Simulation summary

Formula  Symmetry  Theory  Remark  Result  expt.
Cs2HgU2Te6  C2/m  r2SCAN+rVV10  -  energy above hull (E_hull) 87 meV/atom; cohesive energy 3.58 eV/atom; D_calc 5.98 g/cm3; formation energy per atom including spin-orbit coupling -0.925 eV/atom  -
LaScAu₄Zn₂  No. 166  r2SCAN meta-GGA  -  average atomic basin volume of lanthanum from Bader analysis 21.6 Å3; average atomic basin volume of scandium from Bader analysis 10.3 Å3; average atomic basin volume of gold from Bader analysis 24.8 Å3; average atomic basin volume of zinc from Bader analysis 14.2 Å3  -
HfZrAu  No. 107  r2SCAN meta-GGA  metallic, and in good metals electrons carry most of the heat  bulk/shear modulus ratio 2.39; longitudinal speed of sound 4.07 km s⁻¹; shear sound velocity 2.11 km s⁻¹; average sound velocity 2.36 km s⁻¹; characteristic Debye temperature Θ 256 K; κ_min 0.61 W/(m·K)  -
YIrGa4Al  P4/mmm  r2SCAN meta-GGA  -  formation energy from the elements -0.58 eV/atom  -
C₁₀H₁₇BN₄O₅  No. 4  r2SCAN+rVV10  -  electron effective mass mn* (density of states) 12 mₑ; 300 K effective density of conduction-band states NC 1e+21 per cm³; E_CB2 − E_CB1 0.00 eV; effective hole mass for density of states calculations 24 mₑ; Nv at 300 K 2.9e+21 per cm³; E(VB) − E(VB−1) 0.00 eV  -
Sc₂TiTe₄  No. 12  r2SCAN+rVV10  -  formation energy from the elements -1.27 eV/atom  -
HgAsP  No. 1  r2SCAN meta-GGA  -  elastic constant C11 48.6 GPa; elastic constant C12 22.7 GPa; elastic constant C13 25.5 GPa; elastic constant C22 53.7 GPa; elastic constant C23 19.9 GPa; elastic constant C33 59.5 GPa  -
GaGe4V20S40  I-4  r2SCAN meta-GGA  -  elastic constant C16 5.1 GPa  -
Li₂Sr₃  No. 136  r2SCAN meta-GGA  -  volume 42.5 A^3/atom  volume = 42.21 Å³/atom (293 K, diffraction)
YScCr₂O₈  No. 22  r2SCAN+U  -  energy above hull (E_hull) 64 meV/atom; D_calc 4.09 g/cm3  -
C₆H₁₂Cl₂GeSe₂  No. 36  r2SCAN+rVV10  -  number of 4s electrons per germanium atom in filled states 1.8; normalized first moment of the occupied Ge 4s projected density of states about the VBM -6.60 eV; number of 4p electrons per germanium atom in filled states 1.8; number of 2p electrons per carbon atom in filled states 3.3; number of 1s electrons per hydrogen atom in filled states 0.7; normalized first moment of the occupied H 1s projected density of states about the VBM -6.43 eV  -
Ag₂Al₇  No. 162  r2SCAN meta-GGA  -  first-neighbor distance r(Al–Al) 2.79 angstrom; NN Ag–Al separation 2.85 angstrom  -
Li₃Ta₇O₁₉  No. 176  r2SCAN meta-GGA  -  NN Li–O separation 1.87 angstrom; NN Ta–O separation 1.91 angstrom  -
NaLa(SO4)2·H2O  P3121  r2SCAN meta-GGA  -  NN H–O separation 0.97 angstrom; NN S–O separation 1.47 angstrom; NN Na–O separation 2.46 angstrom; NN La–O separation 2.51 angstrom  -
MgGaSn  No. 107  r2SCAN meta-GGA  -  Vzz at the Mg nucleus 0.30 ×10²¹ V/m²; Mg quadrupolar asymmetry parameter ηQ 0.00; magnitude of e²qQ/h at the Mg site 1.42 MHz; maximum magnesium nuclear quadrupole resonance (NQR) frequency 0.426 MHz; Vzz at the Ga nucleus -1.95 ×10²¹ V/m²; Ga quadrupolar asymmetry parameter ηQ 0.00  -
Ba4ErRu3O12  Cm  r2SCAN meta-GGA  -  D_calc 6.97 g/cm3  -
Li₂NbF₆  No. 162  r2SCAN meta-GGA  -  bulk modulus K 64 GPa  -
YAl  No. 63  r2SCAN meta-GGA  -  abs. cross section per particle volume (small sphere in water, 400–700 nm) 19 μm²/μm³; abs. cross section per particle volume (small sphere in water, 700–1350 nm) 4.5 μm²/μm³  -
AgSn₅  No. 65  r2SCAN meta-GGA  -  absorptive part of the interband relative permittivity at 0.5 eV 132; absorptive part of the interband relative permittivity at 0.75 eV 74; absorptive part of the interband relative permittivity at 1 eV 58; absorptive part of the interband relative permittivity at 1.25 eV 51; absorptive part of the interband relative permittivity at 1.5 eV 48; absorptive part of the interband relative permittivity at 2 eV 26  -
NaTa₂Te₄  No. 12  r2SCAN+rVV10  -  NN Ta–Te separation 2.78 angstrom; NN Na–Te separation 3.14 angstrom  -
Y₂PdGa  No. 38  r2SCAN meta-GGA  -  absorptive part of the interband relative permittivity at 3 eV 6.6; absorptive part of the interband relative permittivity at 5 eV 7.6  -
WPd2Au  R-3m  r2SCAN meta-GGA  -  plasma energy 6.51 eV; vF,rms 5.15 ×10⁵ m/s; product of resistivity and mean free path 7.41 ×10⁻¹⁶ Ω m²; minimum plasma frequency 4.56 eV; largest principal value of ωp 7.29 eV; resistivity–mean free path product along the best axis 6.04 ×10⁻¹⁶ Ω m²  -
W4Cr9  R-3m  r2SCAN meta-GGA  -  average atomic basin volume of tungsten from Bader analysis 17.0 Å3; average atomic basin volume of chromium from Bader analysis 11.2 Å3  -
Ga₃HfBr₇  No. 8  r2SCAN+rVV10  -  formation energy from the elements -0.98 eV/atom  -
CeAl₂Ge₂  No. 164  r2SCAN meta-GGA  -  number of 4s electrons per germanium atom in filled states 1.2; band center ε_4s − EF of occupied Ge states -9.27 eV; number of 4p electrons per germanium atom in filled states 3.1; band center ε_4p − EF of occupied Ge states -3.37 eV  -
Hf₃Zr₂In₃  No. 47  r2SCAN meta-GGA  -  Fermi-level DOS including spin-orbit effects 0.83 per eV per atom  -
Y₃IrAgAuIn₃  No. 174  r2SCAN meta-GGA  -  average Y Bader charge 1.69 e; average Ir Bader charge -2.10 e; average Ag Bader charge -0.89 e; average Au Bader charge -1.54 e; average In Bader charge -0.18 e  -
Rb(N₂)(N₃)  No. 59  r2SCAN+rVV10  -  number of 4p electrons per rubidium atom in filled states 6.0; normalized first moment of the occupied Rb 4p projected density of states about the VBM -9.68 eV; number of 2p electrons per nitrogen atom in filled states 3.2; normalized first moment of the occupied N 2p projected density of states about the VBM -5.05 eV  -
Sc₄W₂Ga₃C₃  No. 15  r2SCAN meta-GGA  -  average Sc Bader charge 1.61 e; average W Bader charge 0.92 e; average Ga Bader charge -0.86 e; average C Bader charge -1.90 e  -
CeSbS  P4/nmm  r2SCAN+rVV10  -  Fermi-level DOS including spin-orbit effects 0.15 per eV per atom  -
C₁₄H₁₈O₁₀S₂  No. 2  r2SCAN+rVV10  -  rigidity modulus 7.7 GPa; E 19.4 GPa; Poisson ratio 0.26; D_calc 1.58 g/cm3; bulk modulus of elasticity 11.8 GPa; universal anisotropic index 2.2  -
Li₂CeVO₄  No. 119  r2SCAN+U  -  hole eff. mass (ab plane) 3.7 mₑ  -